Within r²SCAN, Ba2AuH4 in I4/mmm is found to have a resistivity ρ at 300 K of 26.8 uOhm cm. Pb3Te2I2 in R-3m was studied in r2SCAN+rVV10, where its ΔHf equals -0.59 eV/atom. Within r²SCAN, CaCuIn2 in Cmcm is found to have a magnetic moment of 0.00 μB/atom. Within r²SCAN, K4BeAs2 in R-3m is found to have a crystallographic density Dx of 2.18 g/cc, a formation energy with respect to competing phases of -67 meV per atom and a cohesive energy per atom of 2.41 eV/atom. Within r²SCAN, MgIrPt6 in Fm-3m is found to have a ΔHf of -0.32 eV/atom. Within r²SCAN, ReGa4 in Im-3m is found to have a ΔHf of -0.14 eV/atom. Within r²SCAN, K3MoO3F3 in R3 is found to have a ΔHf of -2.67 eV/atom. Tl2Bi in P-62m was studied in r²SCAN, where its atomic volume equals 33.3 Å3/atom. NaBe4P3 in R-3m was studied in r2SCAN+rVV10, where its crystallographic density Dx equals 2.21 g/cc, its formation energy with respect to competing phases equals 25 meV per atom and its cohesive energy per atom equals 3.84 eV/atom. hexagonal lithium iodide was studied in r2SCAN+rVV10, where its hydrostatic piezoelectric charge coefficient equals 0.5 pC/N, its minimum principal converse piezoelectric coefficient d with the field along the polar axis equals -7.6 pC/N, its largest shear piezoelectric strain constant equals 21.0 pC/N and its maximum thickness-shear electromechanical coupling coefficient k² equals 6.4 %. Within r2SCAN, from the optical spectrum, Ca2Al3Si4 in Cmc2_1 is found to have a Drude plasma energy ħω_p of 3.86 eV. Within r²SCAN, Os2Al2Si in I4/mmm is found to have a magnetic moment of 0.00 μB/atom. Within r2SCAN+rVV10, NiZrSe2 in P21/m (no spin) is found to have a crystallographic density Dx of 6.62 g/cc, a cohesive energy per atom of 5.19 eV/atom and an electronic DOS g(EF) of 0.116 per eV per atom. Within r2SCAN+rVV10, Ra2SrCl6 in I4/mmm is found to have a static εr of 6.9. CdGe5Te6 in Cm was studied in r2SCAN+rVV10, where its ΔHf equals -0.10 eV/atom. Ca2ZnGa2Si in P-6m2 was studied in r²SCAN, where its atomic volume equals 21.9 Å3/atom. Within r²SCAN, silver bismuth sulfide in P4/nmm is found to have a magnetic moment of 0.00 μB/atom. Within r2SCAN+rVV10, beta-indium monoselenide is found to have a ΔHf of -0.65 eV/atom. Experimentally, InSe (phase not stated) has a formation enthalpy of -118 kJ/mol (298.15 K). Within r²SCAN, Ra2Pb(BO3)2 in C2/m is found to have a ΔHf of -2.58 eV/atom. LaZnPO in P4/nmm was studied in Boltzmann equation in r2SCAN, where its coherence fraction κC/(κP + κC) at 300 K from r2SCAN BTE calculations equals 2 %, its Tr(κL)/3 at 300 K from DFT (r2SCAN) and the Boltzmann transport equation equals 7.91 W/(m K), its ratio of κL in the most conductive direction to that in the least conductive at 300 K (Boltzmann transport, r²SCAN) equals 2.70, its worst-direction phonon thermal conductivity kph at 300 K (Boltzmann transport, r2SCAN) equals 3.71 W/(m K), its average relative linewidth ⟨Γ/ω⟩ at 300 K from the r2SCAN phonon Boltzmann equation equals 2.1 % and its r2SCAN lattice thermal conductivity at 300 K for a grain size of 20 nm equals 3.5 W/(m K). Within HSE06, Rb3(NO2)Br2 in P1 is found to have a HSE06 band gap of 4.59 eV. LiZn2 in I4_1/amd was studied in r²SCAN, where its ΔHf equals -0.15 eV/atom. Within r2SCAN+rVV10, lead tetrafluoride in I4_1/amd is found to have an atomic volume of 12.9 Å3/atom. As measured, PbF4 (I4/mmm) has a volume of 14.48 Å³/atom (diffraction). PaIr3 in Pm-3m was studied in PBEsol, where its atomic volume equals 16.4 Å3/atom. Experiment gives it a volume of 16.57 Å³/atom (diffraction). Within HSE06, Cs3LaF6 in R-3 is found to have a calculated VBM–CBM gap of 7.76 eV. Within r²SCAN, TlCuPdSe5 in P2_1/m is found to have a ΔHf of -0.28 eV/atom. Within r²SCAN, Zr2Ag in I4/mmm is found to have an atomic volume of 21.3 Å3/atom. Experiment gives Zr2Ag (I4/mmm) a volume of 21.08 Å³/atom (diffraction). Within r2SCAN, from the optical spectrum, hexagonal ScRuSi is found to have a Drude plasma energy ħω_p of 2.48 eV. PbBi6O4(PO4)4 in P-1 was studied in G0W0 from r2SCAN (with r2SCAN's spin-orbit coupling added), where its minimum vertical band gap from one-shot GW with spin-orbit coupling equals 4.95 eV and its lowest direct bandgap relative to the fundamental bandgap (one-shot GW with spin-orbit interaction) equals 0.11 eV. Within PBE, LiBeGe in F-43m is found to have an atomic volume of 14.0 Å3/atom. SiClF2 in P-1 was studied in r2SCAN+rVV10 with independent particles and HSE06's gap, at 589 nm, where its Δn at 589 nm (for hν < direct Eg) equals 0.206 and its index of refraction at λ = 589 nm (if hν is below the direct bandgap) equals 1.70. Within Boltzmann equation in PET-OMat (on a structure that the potential relaxed and DFT didn't), BaPtB2O6 in R-3 (temperature: 300) is found to have a mean LTC at 300 K (phonon Boltzmann equation, machine-learned force field) of 6.00 W/(m K), a MLIP-BTE lattice thermal conductivity κL in the best-conducting direction at 300 K of 6.90 W/(m K), a MLIP-BTE phonon thermal conductivity at 300 K, minimised over all directions of 4.10 W/(m K), a highest-to-lowest directional ratio of lattice thermal conductivity κl at 300 K obtained by solving the BTE with a machine learning potential (MLP) of 1.70, a Tr(κL)/3 of the isotope-pure crystal at 300 K from the phonon Boltzmann equation with an ML interatomic potential of 6.10 W/(m K) and a phonon ⟨Γ/ω⟩ at 300 K (MLIP, BTE) of 1.5 %.